First-principles data

Crystal & Symmetry & Method & Remark & ΔH$_f$ [eV atom⁻¹] & experiment \\
\hline
PTeY$_2$ & P6$_3$/mmc, #194 & r2SCAN & - & -1.8 & - \\
As$_4$CaP$_2$Sr$_5$ & Amm2, #38 & LDA & doubtful: it includes the strain energy of another functional's geometry & -1.2 & - \\
Sc2Ru6B & Fm-3m & HSE06 & doubtful: it includes the strain energy of another functional's geometry & -0.3 & - \\
ZrTe2 & R-3m & MACE-MPA-0 (machine-learned potential) & doubtful: it includes the strain energy of another functional's geometry & -0.9 & ZrTe2 (P-3m1): formation enthalpy = -294.1 kJ/mol (powder, 298.15 K, fluorine combustion calorimetry) \\
intermetallic TiNi$_2$ & P6$_3$/mmc, #194 & LDA & doubtful: it includes the strain energy of another functional's geometry & -0.4 & - \\
CSiZr$_3$ & Cmcm, #63 & HSE06 & - & -0.9 & - \\
CaPbO3 & Pnma & r2SCAN & - & -2.0 & - \\
silver palladium zinc silicide AgPd$_3$Zn$_2$Si$_4$ & C2, #5 & rev-vdW-DF2 & doubtful: it includes the strain energy of another functional's geometry & -0.2 & - \\
BiLa$_4$Mg$_4$O$_2$Sb$_3$ & Amm2, #38 & TM & doubtful: it includes the strain energy of another functional's geometry & -1.4 & - \\
Bi$_2$O$_3$ (bismuth(III) oxide) & P31c, #159 & BLYP+D3(BJ) & doubtful: it includes the strain energy of another functional's geometry & -1.3 & Bi2O3 (monoclinic, P21/c): formation enthalpy = -574 kJ/mol (298 K) \\
As$_2$C$_2$HfTi$_3$ & P3m1, #156 & PBEsol & - & -1.0 & - \\
zirconium vanadium molybdenum germanide ZrV$_3$Mo$_2$Ge$_4$ & Amm2, #38 & LAK & doubtful: it includes the strain energy of another functional's geometry & -0.2 & - \\
MgPbSnS3 & P3m1 & PBEsol & - & -0.8 & - \\
La2Cu4AsP3 & Amm2 & MACE-MPA-0 (machine-learned potential) & - & -0.7 & - \\
Nb2CrFeRu2 & C2/m & PBEsol & - & -0.1 & - \\
ruthenium aluminum germanide Ru$_4$AlGe$_5$ & Amm2, #38 & PBEsol & - & -0.2 & - \\
intermetallic Hf$_5$Zn & P4/mmm, #123 & r2SCAN-L & doubtful: it includes the strain energy of another functional's geometry & 0.0 & - \\
lanthanum yttrium sulfide La$_5$Y$_3$S$_8$ & R$\bar{3}$m, #166 & r2SCAN & - & -2.4 & - \\
I$_6$Na$_2$Te & R$\bar{3}$, #148 & rVV10 & - & -1.0 & - \\
intermetallic Zr$_5$TaRu$_8$Ga$_2$ & P2/m, #10 & HSE06 & doubtful: it includes the strain energy of another functional's geometry & -0.9 & - \\
ZrV2 & P63/mmc & HSE06 & doubtful: it includes the strain energy of another functional's geometry & 0.1 & - \\
olivine magnesium orthogermanate & - & SevenNet-0 (machine-learned potential) & - & -2.4 & - \\
intermetallic Ga$_3$Bi & P6$_3$/mmc, #194 & r2SCAN & doubtful: it includes the strain energy of another functional's geometry & 0.2 & - \\
zirconium titanium cobalt silicide Zr$_2$TiCo$_2$Si$_3$ & Cmc2$_1$, #36 & r2SCAN & - & -0.8 & - \\
zinc silicate-V & - & BLYP & doubtful: it includes the strain energy of another functional's geometry & -2.1 & Zn2SiO4 (willemite, R-3): formation enthalpy = -391.9 kcal/mol (298 K) \\
Br$_3$ClFrK$_2$Rb & Pm, #6 & PET-MAD-S 1.6 (machine-learned potential) & - & -2.1 & - \\
Ba$_4$Ca$_2$FeRuSe$_{12}$ & C2/m, #12 & PBEsol & - & -1.1 & - \\
intermetallic La$_3$Cu$_2$Sn$_2$ & Immm, #71 & HSE06 & doubtful: it includes the strain energy of another functional's geometry & -0.6 & - \\
HfGeO$_4$ (hafnium germanate) & I4$_1$/a, #88 & r2SCAN & - & -2.8 & - \\
intermetallic RuNi$_2$Ga$_3$ & P4/mmm, #123 & r2SCAN & - & -0.4 & - \\
intermetallic TaPtCuZn & F$\bar{4}$3m, #216 & HSE06 & doubtful: it includes the strain energy of another functional's geometry & -0.4 & - \\
intermetallic YTiPt & P$\bar{6}$2m, #189 & PBEsol & - & -0.8 & - \\